Simulation summary

We ran PET-OMat-S (machine-learned potential) on ordered CdSe₀.₂₅Te₀.₇₅ in Cm (Cm order with 46% unlike pairs) and found that its volume is 35 Å³ per atom.

When ordered In₀.₅Al₀.₅As₀.₂₅Sb₀.₇₅ in Imm2 is calculated with r2SCAN meta-GGA, the volume is 25 Å³ per atom.

We ran MACE-MPA-0 (machine-learned potential) on molybdenum diphosphide in C2/m and found that its volume is 15 Å³ per atom.

When Cu₆FeGeS₈ in F4̄3m (-2.4% biaxial strain in the (001) plane) is calculated with DFT (PBEsol), the volume is 17 Å³ per atom.

When Sc3W3Sb2 in Amm2 (at 2 GPa) is calculated with CHGNet 0.3.0 (machine-learned potential) (remark: doubtful: it relaxed to a cell whose proportions differ from the given one's by over 8%), the volume is 19 Å³ per atom.

We ran r2SCAN meta-GGA on KBiTe₂ in R3̄m (+0.8% biaxial strain in the (0001) plane) and found that its volume is 38 Å³ per atom.

When rock-salt rubidium chloride in Fm3̄m is calculated with PBEsol+D3(BJ), the volume is 33 Å³ per atom. Experimentally, it has a volume of 35.60 Å³/atom (diffraction).

We ran DFT (PBE) on zinc-blende germanium carbide (-1% biaxial strain in the (001) plane) and found that its volume is 12 Å³ per atom.

We ran PET-OMAD-S (machine-learned potential) on cubic zirconium oxide in Fm3̄m (at 16 GPa) and found that its volume is 10 Å³ per atom. Experiment gives ZrO2 (Fm-3m) at ambient pressure a volume of 11.34 Å³/atom (diffraction).

We ran EAM (force field) on Mg4Ag3Au in Im-3m (-2.25% biaxial strain in the (001) plane) and found that its volume is 20 Å³ per atom.

When ordered ReSe₀.₂₅Te₁.₇₅ in P3m1 is calculated with DFT-LDA, the volume is 24 Å³ per atom.

We ran GFN1-xTB (tight binding) on ordered GaP₀.₂₅As₀.₇₅ in Pmm2 and found that its volume is 24 Å³ per atom.

We ran DFT-LDA on Ru₂PtNi in P6̄m2 and found that its volume is 13 Å³ per atom.

When Na₆LiCuS₄ in C2/m is calculated with PET-MAD-S 1.6 (machine-learned potential), the volume is 22 Å³ per atom.

When ordered MoS₀.₅Se₁.₅ in P3m1 (+0.75% biaxial strain in the (0001) plane) is calculated with SevenNet-0+D3(BJ) (machine-learned potential), the volume is 20 Å³ per atom.

We ran MACE-MPA-0+D3(BJ) (machine-learned potential) on Ta2Mo2O11 in R-3m (at 4 GPa) and found that its volume is 14 Å³ per atom.

We ran DFT (PBEsol) on ordered Ga₀.₄Al₀.₆ in Immm and found that its volume is 17 Å³ per atom.

When NaCl-type tin(II) selenide is calculated with r2SCAN meta-GGA, the volume is 27 Å³ per atom. Measurements on it find a volume of 27.27 Å³/atom (diffraction).

When La2Y2Sc2O9 in P3m1 is calculated with MACE-MPA-0 (machine-learned potential), the volume is 14 Å³ per atom.

We ran DFT (PBE) on Co₃Ni₅B₄ in Amm2 (-2% biaxial strain in the (001) plane) and found that its volume is 9 Å³ per atom.

We ran rev-vdW-DF2 on B20 CoSi in P213 and found that its volume is 11 Å³ per atom.

We ran DFT-LDA on bismuth monotelluride in Fm3̄m (+1.5% biaxial strain in the (110) plane) and found that its volume is 33 Å³ per atom. In the lab, unstrained BiTe (Fm-3m) shows a volume of 33.85 Å³/atom (diffraction).

We ran Stillinger-Weber (force field) on Zn3SeTe2 in P3m1 and found that its volume is 26 Å³ per atom.

When AlB₃N₄ in Pm is calculated with GFN1-xTB (tight binding), the volume is 8 Å³ per atom.

We ran DFT (PBE) on TaVSe₅ in I4mm and found that its volume is 38 Å³ per atom.

We ran EAM (force field) on Mg₃Ag₁₃ in P4mm (-3% biaxial strain in the (001) plane) and found that its volume is 18 Å³ per atom.

When lithium metahafnate in C2/m (+2% biaxial strain in the (001) plane) is calculated with DFT (PBE), the volume is 11 Å³ per atom.

When ordered Hg₀.₅Cd₀.₅Se₀.₅Te₀.₅ in R3m is calculated with AM05, the volume is 32 Å³ per atom.

We ran DFT (PBE) on FeB-type titanium monosilicide and found that its volume is 15 Å³ per atom.

When TiSiC₂ in R3m (-0.75% biaxial strain in the (0001) plane) is calculated with DFT (PBEsol), the volume is 11 Å³ per atom.

When Cr₃Fe₃Sn₂ in P6̄m2 (+2% uniaxial strain along [0001]) is calculated with PET-OMat-S (machine-learned potential), the volume is 14 Å³ per atom.

We ran DFT (PBE) on Sr₂SnZrO₆ in P4/mmm and found that its volume is 14 Å³ per atom.